Crystal	Symmetry	System	Method	Remark	Result	experimental value
B20 CoSi	P213	-	r²SCAN	-	volume 10.5 Å³ per atom	-
MgFeIr	P4/nmm, tetragonal	-	r²SCAN	-	shear modulus 65 GPa; Young's modulus 159 GPa	-
PrGaO3	Pnma	-	r²SCAN+rVV10	-	formation energy -2.98 eV per atom	-
KAlO2	I-42d, tetragonal	-	r²SCAN	-	electronic permittivity by r2SCAN 2.59	-
Mg2SnSiP4	I-4, tetragonal	-	r²SCAN+rVV10	-	volume 22.7 Å³ per atom	-
BiInTeO6	P-31c, trigonal	neutral oxygen vacancy defect (VO)	r²SCAN with the RPA's correction	-	energy of a vacancy of O with the RPA's correction 2.86 eV	-
LaAuS2	Pbcm, orthorhombic	(001) slab	r²SCAN	-	surface energy 0.55 J/m²	-
Zr4AsTe5	C2/m, monoclinic	-	r²SCAN+rVV10	another defect is cheaper	energy of the cheapest swap of two unlike atoms 1.52 eV	-
NaInO2	R-3m, rhombohedral	-	HSE	-	theoretical least direct gap 3.68 eV; theoretical band gap with spin-orbit coupling 3.60 eV; density 5.69 g/cm³; energy above competing phases -153 meV/atom	band gap 3.85 eV (powder, diffuse reflectance), band gap 3.9 eV (rhombohedral delafossite, powder, diffuse reflectance spectroscopy)
AgMg2InTe4	I-42m, tetragonal	-	the study of doping limits (r²SCAN+rVV10, against HSE06's band edges)	-	n-type doping limit below the conduction-band bottom 0.52 eV; p-type doping limit above the valence-band top 0.66 eV	-
Cu2BeGeSe4	I-4, tetragonal	-	HSE	-	theoretical least direct gap 1.44 eV; theoretical band gap with spin-orbit coupling 1.30 eV	-
SrMg8Cd7Te4Se12	P1	-	HSEsol	-	theoretical band gap 2.36 eV	-